DFT results

We ran GGA-PBEsol on iron diboride (space group P6/mmm) and found that its density ρ is 6.080 g/cm³, its average nearest-neighbor distance is 1.900 Å, its a is 3.033 Å, its unit-cell edge length c is 2.655 Å and its Fe-site bond length averaged over the 12 nearest neighbours is 2.198 Å. Experiment gives FeB2 (P6/mmm) a = 3.045, c = 3.035 Å (diffraction). When Sc3Ni2Cd (space group P4/mmm) is calculated with r²SCAN, the density ρ is 5.722 g/cm³, the average nearest-neighbor distance is 2.781 Å, the a is 3.194 Å, the unit-cell edge length c is 10.37 Å and the Cd-site bond length averaged over the 14 nearest neighbours is 3.194 Å. We ran HSE on Sr2NiH4 (space group I4/mmm) and found that its density ρ is 3.908 g/cm³, its average nearest-neighbor distance is 2.035 Å, its a is 3.775 Å, its unit-cell edge length c is 14.19 Å and its Ni-site bond length averaged over the 2 nearest neighbours is 1.543 Å. We ran GGA-PBEsol on YMnRh2 (space group Pmmm) and found that its density ρ is 8.885 g/cm³, its average nearest-neighbor distance is 2.772 Å, its a is 3.438 Å, its b lattice parameter is 4.348 Å, its unit-cell edge length c is 4.371 Å and its Y-site bond length averaged over the 12 nearest neighbours is 2.878 Å. When wurtzite zinc sulfide (space group P63mc) (initial structure: wurtzite) is calculated with HSE, the density ρ is 4.057 g/cm³, the average nearest-neighbor distance is 2.347 Å, the a is 3.831 Å, the unit-cell edge length c is 6.275 Å and the closest interatomic contact involving zinc is 2.347 Å. Experimentally, it has a density of 4.09 g/cm³ (wurtzite 2H, X-ray density) and a = 3.822, c = 6.259 Å (hexagonal). When Ti2WS2Se4 (space group P3m1) is calculated with r2SCAN+D3(BJ), the density ρ is 5.763 g/cm³, the average nearest-neighbor distance is 2.505 Å, the a is 3.354 Å and the Ti-site bond length averaged over the 6 nearest neighbours is 2.533 Å. When fluorine (space group I4/mmm) is calculated with r2SCAN+rVV10, the density ρ is 3.089 g/cm³, the average nearest-neighbor distance is 1.950 Å, the a is 1.950 Å and the F-site bond length averaged over the 4 nearest neighbours is 1.950 Å. In the lab, F2 (solid) shows a density of 1.9 g/cm³. We ran HSE on BiTlSeTe (space group P-6m2) and found that its density ρ is 7.883 g/cm³, its average nearest-neighbor distance is 3.111 Å, its a is 4.373 Å, its unit-cell edge length c is 15.77 Å and its Bi-site bond length averaged over the 6 nearest neighbours is 3.047 Å. When TiSn2Te6 (space group R-3) is calculated with r2SCAN+D3(BJ), the density ρ is 6.368 g/cm³, the average nearest-neighbor distance is 2.821 Å, the a is 7.194 Å, the unit-cell edge length c is 18.34 Å and the Te-site bond length averaged over the 3 nearest neighbours is 2.910 Å. When La2Li3AlGe4 (space group P-4m2) is calculated with r²SCAN, the density ρ is 5.270 g/cm³, the average nearest-neighbor distance is 2.669 Å, the a is 4.243 Å, the unit-cell edge length c is 10.78 Å and the average distance from the Ge site to its first coordination shell is 2.563 Å. We ran r²SCAN on HfVIr6 (space group Fm-3m) and found that its density ρ is 19.64 g/cm³, its average nearest-neighbor distance is 2.744 Å, its a is 7.761 Å and its V-site bond length averaged over the 12 nearest neighbours is 2.744 Å. We ran GGA-PBEsol on EuPt4Ag (space group F-43m) (remark: not the ground state) and found that its density ρ is 16.27 g/cm³, its average nearest-neighbor distance is 2.806 Å, its a is 7.517 Å and its Eu-site bond length averaged over the 16 nearest neighbours is 3.152 Å. We ran r²SCAN on Nb3Mn5Co3Ga (space group P3m1) and found that its density ρ is 8.922 g/cm³, its average nearest-neighbor distance is 2.449 Å, its a is 4.719 Å, its unit-cell edge length c is 7.718 Å and its Ga-site bond length averaged over the 16 nearest neighbours is 2.786 Å. We ran r²SCAN on Ag3Ga2FeSeS5 (space group P1) and found that its density ρ is 4.794 g/cm³, its average nearest-neighbor distance is 2.355 Å, its a is 5.754 Å, its b lattice parameter is 5.757 Å, its unit-cell edge length c is 16.36 Å and its Fe-site bond length averaged over the 4 nearest neighbours is 2.308 Å. When Au2ZnSiSe2Te2 (space group C2) is calculated with GGA-PBEsol, the density ρ is 7.245 g/cm³, the average nearest-neighbor distance is 2.444 Å, the a is 13.43 Å, the b lattice parameter is 5.919 Å, the unit-cell edge length c is 5.675 Å and the lattice angle β of the conventional cell is 113.8 degrees. When FeIn2SnO6 (space group R-3) (collinear AFM, moments changing sign from one (0001) plane to the next) is calculated with GGA-PBEsol, the density ρ is 6.736 g/cm³ and the average nearest-neighbor distance is 2.090 Å.